{"compound": "orthorhombic K₃TaNb₂O₉", "space_group": "Cmm2", "method": "HSE06", "calculated lowest direct bandgap [eV]": 3.49, "calculated electronic band gap Eg with SOC included [eV]": 3.13, "ρ_calc [g/cm³]": 5.41, "decomposition energy (negative if stable) [meV/atom]": 3}
{"compound": "CeTeBr", "space_group": "Pnma", "method": "HSE06", "calculated lowest direct bandgap [eV]": 2.85}
{"compound": "cubic Cs₂InAlF₆", "space_group": "Fm3̄m", "method": "HSEsol", "calculated lowest direct bandgap [eV]": 5.65, "calculated electronic band gap Eg with SOC included [eV]": 5.28, "ρ_calc [g/cm³]": 4.84, "decomposition energy (negative if stable) [meV/atom]": 54}
{"compound": "ZrTaIr2GeSb", "space_group": "P-4m2", "method": "r²SCAN", "calculated lowest direct bandgap [eV]": 1.53}
{"compound": "orthorhombic KZn₆S₆Cl", "space_group": "Pmn2₁", "method": "HSE06", "calculated lowest direct bandgap [eV]": 3.39}
{"compound": "hexagonal KZr₂O₂N", "space_group": "P6₃mc", "method": "PBEsol", "calculated lowest direct bandgap [eV]": 0.08}
{"compound": "Cu3TaS4", "space_group": "I-42m", "method": "HSE06", "calculated lowest direct bandgap [eV]": 1.81, "calculated electronic band gap Eg with SOC included [eV]": 1.58, "ρ_calc [g/cm³]": 5.39, "decomposition energy (negative if stable) [meV/atom]": 94, "experimental value": "Cu3TaS4 (P-43m): band gap = 2.83 eV (powder, optical spectroscopy)"}
{"compound": "monoclinic Ga₂AlP₃", "space_group": "Cc", "method": "HSE06", "calculated lowest direct bandgap [eV]": 2.69}
{"compound": "monoclinic Gd₂TiO₅", "space_group": "C2/c", "method": "HSE06", "calculated lowest direct bandgap [eV]": 4.64, "ρ_calc [g/cm³]": 7.12, "decomposition energy (negative if stable) [meV/atom]": 109}
{"compound": "tetragonal Sr₂InO₃Cl", "space_group": "P4̄2₁m", "method": "HSE06", "calculated lowest direct bandgap [eV]": 3.66, "calculated electronic band gap Eg with SOC included [eV]": 3.66}
{"compound": "rhombohedral K₆PdAs₂", "space_group": "R3̄m", "method": "HSE06", "calculated lowest direct bandgap [eV]": 0.51, "calculated electronic band gap Eg with SOC included [eV]": 0.43}
{"compound": "cubic K₂HgSe", "space_group": "Fm3̄m", "method": "r²SCANh", "calculated lowest direct bandgap [eV]": 2.66, "calculated electronic band gap Eg with SOC included [eV]": 2.41, "ρ_calc [g/cm³]": 4.74, "decomposition energy (negative if stable) [meV/atom]": 50}
{"compound": "rhombohedral Ge₃As₂Te₆", "space_group": "R3̄m", "method": "HSE06", "calculated lowest direct bandgap [eV]": 0.51, "calculated electronic band gap Eg with SOC included [eV]": 0.25}
{"compound": "Se6S", "space_group": "C2", "method": "r²SCAN", "calculated lowest direct bandgap [eV]": 1.58}
{"compound": "monoclinic MgSn₃O₇", "space_group": "Cc", "method": "HSEsol", "calculated lowest direct bandgap [eV]": 3.13, "calculated electronic band gap Eg with SOC included [eV]": 3.13, "ρ_calc [g/cm³]": 6.57, "decomposition energy (negative if stable) [meV/atom]": 58}
{"compound": "triclinic Hf₂SnV₅S₁₂", "space_group": "P1̄", "method": "HSE06", "calculated lowest direct bandgap [eV]": 1.09}
{"compound": "tetragonal Cs₂PtGeO₄", "space_group": "P4₂/n", "method": "HSEsol", "calculated lowest direct bandgap [eV]": 0.76, "ρ_calc [g/cm³]": 5.50, "decomposition energy (negative if stable) [meV/atom]": 48}
{"compound": "AgGaSiS4", "space_group": "I-4", "method": "HSE06", "calculated lowest direct bandgap [eV]": 3.86, "calculated electronic band gap Eg with SOC included [eV]": 3.42}
{"compound": "Sr2FeHfO6", "space_group": "C2/m", "method": "HSE06", "calculated lowest direct bandgap [eV]": 1.00}
{"compound": "orthorhombic Ba₂CaSnTe₄", "space_group": "Pmc2₁", "method": "HSE06", "calculated lowest direct bandgap [eV]": 2.20, "calculated electronic band gap Eg with SOC included [eV]": 1.92, "ρ_calc [g/cm³]": 5.10, "decomposition energy (negative if stable) [meV/atom]": 40}
{"compound": "monoclinic Sr₂Sc₂O₅", "space_group": "C2/m", "method": "HSE06", "calculated lowest direct bandgap [eV]": 5.29, "calculated electronic band gap Eg with SOC included [eV]": 5.26}
{"compound": "monoclinic BaMo₃(OH)S₃", "space_group": "P2₁/m", "method": "HSE06", "calculated lowest direct bandgap [eV]": 0.15}
{"compound": "Y3AsS3", "space_group": "I4132", "method": "HSE06", "calculated lowest direct bandgap [eV]": 1.35, "calculated electronic band gap Eg with SOC included [eV]": 1.27}
{"compound": "monoclinic Be₂Ge₂As₃P", "space_group": "C2", "method": "HSE06", "calculated lowest direct bandgap [eV]": 1.71, "calculated electronic band gap Eg with SOC included [eV]": 1.24}
{"compound": "Mg3Te2I2", "space_group": "R-3m", "method": "HSE06", "calculated lowest direct bandgap [eV]": 2.59}
{"compound": "RbMgAs", "space_group": "P4/nmm", "method": "HSE06", "calculated lowest direct bandgap [eV]": 1.85, "calculated electronic band gap Eg with SOC included [eV]": 1.68}
{"compound": "orthorhombic GaTiF₇", "space_group": "Imma", "method": "HSE06", "calculated lowest direct bandgap [eV]": 6.49}
{"compound": "orthorhombic CrSbSe₃", "space_group": "Pnma", "method": "HSE06", "calculated lowest direct bandgap [eV]": 1.52, "calculated electronic band gap Eg with SOC included [eV]": 1.19, "experimental value": "band gap = 0.7 eV (polycrystal, resistivity against temperature)"}
{"compound": "MoO3", "space_group": "I23", "method": "HSE06", "calculated lowest direct bandgap [eV]": 2.68, "ρ_calc [g/cm³]": 4.30, "decomposition energy (negative if stable) [meV/atom]": 6, "experimental value": "MoO3 (Pnma): density = 4.7 g/cm³ (given as relative density); MoO3 (orthorhombic alpha-MoO3, Pnma): smallest direct gap = 3.2 eV (nanostructure, diffuse reflectance spectroscopy)"}
{"compound": "In2SiO5", "space_group": "C2/c", "method": "HSE06", "calculated lowest direct bandgap [eV]": 3.53, "calculated electronic band gap Eg with SOC included [eV]": 3.50}
{"compound": "orthorhombic Na₅WSbSe₈", "space_group": "Pnc2", "method": "HSE06", "calculated lowest direct bandgap [eV]": 1.92}
{"compound": "rhombohedral Sr₇O(AsO₄)₄", "space_group": "R3̄m", "method": "HSE06", "calculated lowest direct bandgap [eV]": 4.98, "calculated electronic band gap Eg with SOC included [eV]": 4.97}